Computed values

MnFeSi8 (space group Cmmm) by SevenNet-0 (machine-learned potential) -> ΔHf -0.26 eV per atom
LaCuSeTe (space group R-3m) by GAM -> calculated minimum vertical band gap 0.784 eV
TiPtAl2 (space group P4/mmm) by PBEsol (remark: without LO-TO splitting) -> highest-frequency Γ mode without LO–TO splitting 326 cm-1
LaNiSn (space group P4/nmm) by HSE06 -> calculated band gap 0.00 eV; vs experimental value: LaNiSn (Pnma): band gap = 0 eV (a metal, no gap)
AuPd3 (space group I4/mmm), same cell size and shape as AuCu3 by AM05 -> DOS near EF (about ±0.2 eV) 1.283 states/eV per atom, mean Fermi speed 3.152 10⁵ m/s
MgAs2 (space group I4122) by PET-OMat-S+D3(BJ) (machine-learned potential) -> B0 40 GPa
NaAgS (space group F-43m) by PBEsol on HSE06 bands+SOC -> isotropic average of the electron mobility at T = 300 K 169.2 cm2/V·s
ordered Ga0.75Al0.25P (space group Pmm2) by HSE06 -> calculated band gap 2.30 eV